Simulation summary

At the r²SCAN level, the (110) surface of Sc2V3O8 (C2/m) shows a specific surface energy of 1.28 J/m2.
At the the bands' velocities (r2SCAN, with PBEsol's spin-orbit correction) level, Ta₃Mo (Immm) shows an ω_p (r2SCAN + SOC correction, if any) of 6.03 eV.
At the Boltzmann equation in r2SCAN+rVV10 level, ordered CdTe₀.₇₅Se₀.₂₅ (Pmm2) shows a relative coherence contribution to the lattice thermal conductivity at room temperature (BTE, r2SCAN) of 3.00 %, a max-to-min anisotropy ratio of the phonon thermal conductivity at room temperature from r²SCAN BTE calculations of 1.13, a lattice thermal conductivity along the least conductive direction at room temperature (BTE, r2SCAN) of 3.47 W/mK, a mean relative phonon linewidth at room temperature (BTE, r2SCAN) of 3.10 % and a directionally averaged lattice thermal conductivity κ_L at room temperature from the r2SCAN phonon BTE of 3.66 W/mK.
At the r²SCAN level, inverse Heusler Fe₂RhGe shows a ρ of 9.39 g/cm3, a decomposition energy (negative if stable) of 63 meV atom⁻¹, a cohesive energy E_c of 4.87 eV/atom and an electronic DOS g(E_F) of 0.56 per eV per atom.
At the r²SCAN level, Sc₈O₃N₂ (R-3m) (ISPIN = 1) shows a ΔH_f of -2.11 eV/atom.
At the r2SCAN+U level, CaCo₂O₄ (Pmmn) shows a shear modulus μ of 79 GPa and a Young's modulus (Y) of 204 GPa.
According to HSE, RbInTe₂ (I4/mcm) has a theoretical min. direct gap of 2.19 eV and a bandgap calculated with spin–orbit coupling (SOC) of 1.63 eV.
According to GGA-PBEsol, Sr₁₁Ga₄Sn₃ (Fm-3m) has a net magnetic moment μ of 0.00 μB/atom.
At the r²SCAN level, Ce4Ge5Si2 (P2/m) shows a theoretical electronic band gap of 0.00 eV.
According to Boltzmann equation in r2SCAN+U, SrNi₂(PO₄)₂ (P-1) (remark: without scattering by spins) has a ratio of κ_ph along the most conductive direction to that along the least conductive (300 K, Boltzmann equation, r²SCAN+U) of 1.49, a lowest directional κ_L at room temperature (r2SCAN+U, phonon BTE) of 1.98 W/mK and a r2SCAN+U direction-averaged lattice thermal conductivity κ_L at room temperature of 2.35 W/mK.
At the r²SCAN level, LaPr3Ga4O12 (Pm) shows an a-axis lattice thermal conductivity at room temperature (r2SCAN, phonon BTE) of 6.17 W/mK, a b-axis κ_l at room temperature obtained by solving the BTE with the r²SCAN functional of 5.06 W/mK, a κ_ph ∥ c (300 K, BTE, r2SCAN) of 4.71 W/mK, a thermal-conductivity-weighted median phonon mean free path at room temperature from r2SCAN BTE calculations of 44.8 nm, a Tr(κ_L)/3 of the isotopically pure material at room temperature (BTE, r2SCAN functional) of 5.32 W/mK and a four-phonon contribution to the total scattering rate of heat-carrying phonons at room temperature (BTE, r2SCAN) of 5.0 %.
According to r²SCAN, delta-MoN (P63mc) has a theoretical electronic band gap of 0.00 eV. As measured, it has a band gap of 0 eV (a metal, no gap).
At the r²SCAN level, Ni₂NbGa (P6₃/mmc) (remark: the magnetic order is undecided) shows a net magnetic moment μ of 0.05 μB/atom.
At the r²SCAN level, cubic perovskite BaFeO₃ shows a ΔH_f of -2.20 eV/atom.
According to r²SCAN, NdRhCu (Imma) has a shear modulus μ of 36 GPa and a Young's modulus (Y) of 99 GPa.
At the r²SCAN level, Ag₅Au₄Zn₂ (P-1) shows a ρ of 13.12 g/cm3, a decomposition energy (negative if stable) of 28 meV atom⁻¹, a cohesive energy E_c of 2.91 eV/atom and an electronic DOS g(E_F) of 0.26 per eV per atom.
According to r2SCAN+rVV10, perovskite GdTiO₃ has an incompressibility of 199 GPa.
At the r²SCAN level, the (103) surface of LaPt2Si2 (P4/nmm) shows a specific surface energy of 1.31 J/m2.
At the r2SCAN+U level, Ti₂V(PO₄)₃ (Cmcm) shows a shear modulus μ of 68 GPa and a Young's modulus (Y) of 168 GPa.
According to r2SCAN+DMFT at 600 K with a fixed double counting, ZrMn₆Ga₂Sn₄ (P6/mmm) has a relative resistivity variation (assumed scattering rate 1/τ → 0.1/τ) of 0.00 %, a paramagnetic-state power factor at 600 K from dynamical mean-field theory of 0.0 μW/(cm K²) and an electronic contribution to the thermal conductivity of the paramagnetic phase at 600 K (DMFT) of 7.0 W/mK.
At the a learned potential level, ScZrRu2 (Fm-3m) (pair: Sc Zr) shows a minimum MLIP antisite pair formation energy (cells relaxed with the MLIP, not with DFT) of 0.06 eV and an energy above the parent crystal of the most favorable other chemical ordering, from a machine-learning interatomic potential in cells optimized by it and not by DFT (smallest cells, or any if clearly below the parent) of 0.0 meV atom⁻¹.
According to linear response in PBEsol, LaRuSi₃ (I4mm) has an electron-phonon coupling parameter λ_el-ph of 0.41.
According to QSGW with the vertex, ordered Mg₀.₅Hg₀.₅Te₀.₂₅Se₀.₇₅ (C2) has a vertex-corrected QSGW band gap of 2.11 eV and a smallest direct gap in vertex-corrected quasiparticle self-consistent GW of 2.11 eV.
According to r2SCAN, for the best-conducting or the mean polarisation, YZr4N6 (Cmcm) has an interband onset energy (interband ε₂ = 1, best-conducting or average polarisation) of 0.50 eV and a first plasmon energy E_p (best-conducting or mean polarisation) of 1.42 eV.